MACE-MPA-0 (machine-learned potential) run on tin nitride (P63/m, No. 176), at 20 GPa, started as P63 finished: ΔH relative to P63/m = -158.9 meV atom⁻¹
MACE-MPA-0 (machine-learned potential) run on ZnPbSTe (R3m, No. 160) (remark: without LO-TO splitting) finished: highest optical phonon frequency at Γ = 210 cm-1
GW (G0W0 from PBE) run on cubic perovskite potassium zinc fluoride (Pm-3m, No. 221) finished: theoretical lowest direct bandgap = 8.436 eV
rigid-ion Morse (force field) run on Ti2SnO6 (C222, No. 21) finished: bulk modulus K = 83 GPa
MACE-MPA-0 (machine-learned potential) run on sodium perrhenate (I41/amd, No. 141) finished: lowest zone-center optical phonon frequency (negative if imaginary) = -51.84 cm-1
PET-OMat-S (machine-learned potential) run on CSi2 (P3m1) finished: ΔHf = 0.48 eV atom⁻¹
PET-OMAD-S (machine-learned potential) run on GST (Cm, No. 8) finished: ΔHf = -0.07 eV atom⁻¹; vs experiment: Ge2Sb2Te5 (layered tetradymite-like, P-3m1): formation enthalpy = -96.16 kJ/mol (298 K, silver-saturated, extrapolated from 455-505 K, EMF of galvanic cells)
LAK run on RuBiO3 (R3c, No. 161) finished: DOS near EF (about ±0.2 eV) = 0.606 states/eV per atom
PBE run on GeTi2O6 (C2) (remark: doubtful) finished: electron effective mass = 1.68 m_0
RPBE run on Ti2NbHfSi4 (Pmmm, No. 47), at 2.5 GPa finished: DOS near EF (about ±0.2 eV) = 0.558 states/eV per atom
GW (G0W0 from PBE) run on ordered Ge0.5Sn0.5O2 (P-4m2, No. 115) finished: theoretical energy gap = 1.29 eV
PET-MAD-S 1.6 (machine-learned potential) run on ordered AlP0.5As0.5 (R3m, No. 160) finished: lowest zone-center optical phonon frequency (negative if imaginary) = 91.40 cm-1
LDA run on VBGe2 (P3m1, No. 156) finished: ΔHf = 0.32 eV atom⁻¹
WC run on La2NBr3 (Ibam, No. 72), at 3 GPa finished: electron effective mass = 1.11 m_0
PET-MAD-S 1.6 (machine-learned potential) run on MgTlGe (P63mc) (remark: without LO-TO splitting) finished: highest optical phonon frequency at Γ = 253 cm-1
MACE-MPA-0 (machine-learned potential) run on AlGa7N3As5 (Cm, No. 8) finished: ΔHf = -0.24 eV atom⁻¹
r²SCAN run on NiAs-type chromium monotelluride, +5.4% shear strain between [1-100] and [0001] finished: theoretical energy gap = 0.00 eV; vs experiment: unstrained CrTe (B8_1 (NiAs type), P63/mmc): band gap = 0 eV (metallic, no gap)
LAK run on Co3NiSi8 (R-3m, No. 166), at 4 GPa finished: DOS near EF (about ±0.4 eV) = 0.248 states/eV per atom
rigid-ion Morse (force field) run on FeCr3O6 (R3, No. 146) finished: atomic volume = 9.7 A^3/atom
r²SCAN+D4 run on ordered NaCl0.8Br0.2 (R-3m, No. 166) (remark: doubtful: it includes the strain energy of another functional's geometry) finished: ΔHf = -2.09 eV atom⁻¹
PW91 run on rhombohedral lithium niobate (R3c, No. 161) finished: ΔHf = -2.68 eV atom⁻¹; vs experiment: formation enthalpy = -1342 kJ/mol (rhombohedral, powder, 298 K, oxide melt solution calorimetry with thermochemical cycle)
PBEsol run on BaSr2Sn3O9 (P-3m1) finished: ΔHf = -2.32 eV atom⁻¹
SevenNet-0 (machine-learned potential) run on TaPbTe3 (P63/mmc, No. 194), at 1 GPa (remark: doubtful: it relaxed to a cell whose proportions differ from the given one's by over 8%) finished: atomic volume = 29.5 A^3/atom
PBE run on GeWO5 (I4mm, No. 107) finished: density = 4.817 g/cm^3, mean nearest-neighbour distance = 1.824 Å, a-axis length = 5.104 Å, unit-cell edge length c = 8.904 Å, average of the 5 shortest interatomic distances from the Ge site = 1.830 Å